crystal  symmetry  case  theory  remark  result  experimental value
Pd2AgSn2  P-3m1  Ga replacing Sn (Ga_Sn), on 1 of 12 sublattice sites  r²SCAN  -  lattice constant a 4.578 Å; lattice constant c 5.388 Å; mean distance from the doped site to its 5 nearest neighbours 2.648 Å; change in volume per atom -1.147 %  -
SrCu2GeS4  P3221  neutral S-on-Cu antisite, 24-atom cell, from the pure elements  SevenNet-l3i5 (machine-learned potential)  -  defect formation energy 1.30 eV  -
CdZn7S6Se2  P3m1  neutral Li in an interstitial position (Li_i), pure-element reservoirs, 48-atom supercell  GGA-PBEsol  -  defect formation energy 0.66 eV  -
Ba4Ca5Se3Te6  C2  -  GGA-PBEsol  -  energy of formation -1.76 eV per atom  -
Pd4Cu5  I4/mmm  -  MACE-MPA-0 (machine-learned potential)  -  elastic constant C44 85.01 GPa; Poisson's ratio (Hill average) 0.350; longitudinal speed of sound in a polycrystal 4.562 km/s; transverse speed of sound in a polycrystal 2.192 km/s; elastic Debye temperature 306.9 K  -
VFeP  Pnma  -  optB86b-vdW  doubtful: it includes the strain energy of another functional's geometry  energy of formation -0.86 eV per atom  -
Mg2CrAl3S8  R-3m  -  TPSS  -  largest spin moment on one atom 2.895 μB  -
Mg2GeSiO6  P21/c  neutral Ge vacancy defect (Vac_Ge), simulation box of 40 atoms  GGA-PBEsol  -  net spin moment of the cell 4 μB; largest spin moment on one atom 0.408 μB  -
Al3In3P2As3Sb  Pmm2  -  GGA-PBEsol  -  energy of formation -0.27 eV per atom  -
VRu3 (111)  Pm-3m  8.7 Å slab  r²SCAN  -  work function 4.72 eV  -
Ca5Pd2  C2/c  -  GGA-PBEsol  -  energy of formation -0.46 eV per atom  -
LaHfNO2  I212121  S replacing N (S_N), on 1 of 6 sublattice sites  GGA-PBEsol  -  substitution energy 1.50 eV  -
MgTaRuIr  F-43m  neutral antisite Ta on the Ru sublattice (Ta_Ru), simulation box of 32 atoms  HSE  -  calculated widest gap near the Fermi level 0.294 eV; calculated gap between filled and empty levels 0.294 eV  -
BaCa6Mg2  P4/mmm  neutral Xe in an interstitial position (Xe_i), simulation box of 36 atoms  optPBE-vdW  -  density of states within about 0.4 eV of the Fermi level 1.219 states/eV per atom  -
Ca2PtP (010)  Amm2  4.3 Å slab  DFT-LDA  -  work function 0.89 eV  -
Rh4P4Se3S  R3  -  HSE03  -  onset of strong absorption (10 per μm) 2.243 eV; reflectance at 589 nm 46.00 %; refractive index at 589 nm 5.210; extinction coefficient at 589 nm 0.161; refractive index at 193 nm 1.776; extinction coefficient at 193 nm 2.556  -
Hf5N4  R-3m  -  r2SCAN+SOC  -  density of states within about 0.4 eV of the Fermi level 0.402 states/eV per atom  -
La2ScAlO6  P21/c  Pb replacing Al (Pb_Al), on 1 of 4 sublattice sites  GGA-PBEsol  -  calculated widest gap near the Fermi level 2.186 eV; calculated gap between filled and empty levels 0.000 eV  -
CaFe4Al8  C2/m  neutral Al vacancy (14-fold site), 26-atom cell, from the pure elements  GGA-PBEsol  -  defect formation energy 2.39 eV  -
TiV3O8  Pm  neutral O vacancy defect (Va_O) (site 4 of 8), simulation box of 24 atoms  r2SCAN+rVV10  -  net spin moment of the cell 8 μB; largest spin moment on one atom 1.323 μB  -
BaAuGa2 (001)  Cmcm  3.6 Å slab  GGA-PBEsol  -  work function 3.63 eV  -
SrAg2Zn (11-20)  R-3m  4.5 Å slab  BEEF-vdW  doubtful: it includes the strain energy of another functional's geometry  surface energy 0.55 J/m²  -
Li2WO4  R-3  -  GW (G0W0@r2SCAN)  doubtful: the k-mesh, or the interpolation on it, may be too coarse  calculated band gap 8.34 eV  optical gap 4.1 eV (direct allowed Tauc fit, UV-Vis Kubelka-Munk Tauc plot)
KYIn2Cl6  R3  neutral Cl vacancy defect (Vac_Cl) (site 1 of 2), pure-element reservoirs, 30-atom supercell  HSE  doubtful: it includes the strain energy of another functional's geometry  defect formation energy 4.00 eV  -
GeCu2O4  C2/c  -  GGA-PBEsol  doubtful: it relaxed to a cell whose proportions differ from the given one's by over 8%  largest spin moment on one atom 0.553 μB  GeCu2O4 (I41/amd): ordered moment 0.89 μB (for Cu, roughly, at 2 K, by neutron diffraction, on a powder)
Ag5Zn2Ga4  C2/m  (110) surface, 9.0 Å film  BEEF-vdW  doubtful: it includes the strain energy of another functional's geometry  surface energy 0.62 J/m²  -
CdGa4Bi4S  Cm  Ge replacing Ga (Ge_Ga) (site 4 of 4), on 1 of 12 sublattice sites  GGA-PBEsol  -  lattice constant a 7.723 Å; lattice constant b 4.453 Å; lattice constant c 17.97 Å; mean distance from the doped site to its 4 nearest neighbours 2.774 Å; change in volume per atom 0.786 %  -
CuAg3In4Te8  R3m  -  r²SCAN  -  energy of formation -0.31 eV per atom  -
TiFe2Ir  F-43m  Ag substituting for Ir, 1 in 8  r²SCAN  doubtful  density of states within about 0.4 eV of the Fermi level 0.477 states/eV per atom; spin polarisation near the Fermi level -16.33 %; net spin moment of the cell 38.38 μB; largest spin moment on one atom 3.150 μB  -
Pb3Sn2SSe4 (100)  I4/mmm  6.4 Å slab  r²SCAN  doubtful  work function 4.02 eV  -
NaAgIn2Te4  I-4  neutral antisite Na on the Ag sublattice (Na_Ag), pure-element reservoirs, 32-atom supercell  r2SCAN+D4  doubtful: it includes the strain energy of another functional's geometry  defect formation energy -1.57 eV  -
MgRhF6  R-3  Bi replacing Rh (Bi_Rh), on 1 of 4 sublattice sites  HSEsol  -  calculated widest gap near the Fermi level 1.829 eV; largest spin moment on one atom 0.779 μB  -